Compound, Space group, Case, Functional, Remark, Result, expt.
AlCr₄LiS₈, F4̄3m, -, GGA-PBE, -, electron band mass 0.52 m₀, -
Ga₄S₂SeTe, Pm, -, DFT-LDA, -, cell volume per atom 24.6 Å3/atom, -
Sr2NbTiO6, P4/mmm, -, r2SCAN meta-GGA, -, cell volume per atom 12.6 Å3/atom, -
gold(I) chloride (AuCl), P4₂/ncm, -, r2SCAN+D3(BJ), doubtful, ⟨d_NN⟩ 2.327 angstrom; ⟨d⟩ from the Cl site to its 2 NNs 2.327 angstrom, -
As₂GaIn₂Sb, P3̄m1, -1.6% (0001) biaxial strain, r2SCAN meta-GGA, -, electronic density of states near the Fermi level (within about 0.2 eV) 0.420 states/eV per atom; ⟨σ_∥⟩ (tension positive) -1.845 GPa, -
Ag₆InSn, P4/mmm, +3% (001) biaxial strain, PET-OMat-S (machine-learned potential), -, cell volume per atom 19.4 Å3/atom, -
BaO₆PbSnTi, Aem2, -, HSEsol, doubtful: it includes the strain energy of another functional's geometry, energy per atom referenced to the Imm2 atomic arrangement 3.122 meV atom⁻¹, -
MoW, Cmme, -, r2SCAN meta-GGA, without LO-TO splitting, highest phonon wavenumber at q = 0 (without LO–TO splitting) 257 cm-1, -
Ni₃PtSi₄, R3, -, GGA-PBE, -, electronic density of states near the Fermi level (within about 0.2 eV) 0.383 states/eV per atom, -
Ba₂O₆PbSn, P4/mmm, -, HSEsol, "doubtful: the step to a band edge, which was taken from another method's bands, may not hold here", calculated band gap 0.53 eV, -
germanium telluride (GeTe), -, 2D sheet, GGA-PBE, -, mean 2D Young's modulus 37.54 N/m, -
AlGa₃N₄, P3m1, "-2.25% [112̄0] uniaxial strain, lateral dimensions fixed", HSE06@PBE, -, calculated band gap 3.71 eV, "Al0.25Ga0.75N (alloy): optical gap = 4.2 eV (film, nanostructure, 10 K, approximate absorption edge, waveguide layer in GaN quantum dot heterostructure, photoluminescence excitation)"
NiClI, -, "sheet, -1% biaxial strain in its plane", vdW-DF2, -, magnetic moment per atom 0.67 Bohr magnetons per atom, -
titanium nitride (TiN), -, -, GGA-PBEsol, -, enthalpy of formation -1.96 eV per atom, formation enthalpy = -80.5 kcal/mol (face-centred cubic)
Al₃Ga₃Zr₂, I4̄m2, -, GGA-PBEsol, -, calculated band gap 0.00 eV, -
Al₂GaSb₅Sc₂, Imm2, -, SevenNet-0 (machine-learned potential), without LO-TO splitting, highest phonon wavenumber at q = 0 (without LO–TO splitting) 279 cm-1, -
iridium (Ir), -, -, MEAM (force field), -, cell volume per atom 14.2 Å3/atom, volume = 14.15 Å³/atom (diffraction)
AgNi₂Sn, F4̄3m, -, RPBE, -, enthalpy of formation 0.17 eV per atom, -
F₃LiV, R3̄, "(0001) biaxial strain, ε_∥ = +1%, ε_⊥ = 0", GGA-PBEsol, -, magnetic moment per atom 0.00 Bohr magnetons per atom, -
cinnabar-type HgSe, P3221, -1% biaxial strain in the (0001) plane, PBE+D3(BJ), -, strain along the (0001) plane normal 0.860 %, -
CrMoO₆, P42₁2, -, MACE-MPA-0 (machine-learned potential), -, cell volume per atom 14.1 Å3/atom, -
Ti2SnGeO8, Cmm2, -, GGA-PBEsol, without LO-TO splitting, highest phonon wavenumber at q = 0 (without LO–TO splitting) 780 cm-1, -
gallium(II) sulfide (GaS), -, 2D sheet, RPBE, -, electron band mass 0.23 m₀, -
Al₄GaP₅, I4̄m2, "(001) biaxial strain, ε_∥ = +1%, ε_⊥ = 0", PET-MAD-S 1.6 (machine-learned potential), -, energy relative to the unstrained structure 2.252 meV atom⁻¹; ⟨σ_∥⟩ (tension positive) 1.729 GPa, -
H2FeO2, -, "sheet, +1% biaxial strain in its plane", GGA-PBEsol, without LO-TO splitting, highest phonon wavenumber at q = 0 (without LO–TO splitting) 3671 cm-1, -
NbO₁₀TaV₂, Pm, +0.5% (100) biaxial strain, GGA-PBE, -, maximum distance from V to its first-shell neighbors 1.988 angstrom; strain along the (100) plane normal -0.136 %, -
NbW, P4/nmm, -, MACE-MPA-0 (machine-learned potential), -, enthalpy of formation -0.02 eV per atom, -
S₂Se₂TiZr, P3m1, -1% (0001) biaxial strain, HSE06 hybrid DFT, "doubtful: the step to a band edge, which was taken from another method's bands, may not hold here", calculated minimum direct band gap 0.755 eV, -
Cd₃PbTe₄, R3m, -, r2SCAN meta-GGA, -, direction-averaged hole mass m_h (harmonic mean) 0.640 m₀, -
GeBi2Te4, R-3m, "+2% biaxial strain in the (0001) plane, other dimensions held", rev-vdW-DF2, -, calculated minimum direct band gap 0.491 eV, unstrained GeBi2Te4 (R-3m): band gap = 0.2 eV (0 K)
AsGa₃NP, P3m1, -, GGA-PBEsol, -, cell volume per atom 17.9 Å3/atom, -
CuIrMo₂, Pmm2, -, PET-OMAD-S (machine-learned potential), -, lowest optical-branch frequency at the BZ center (negative for an imaginary mode) 91.07 cm-1, -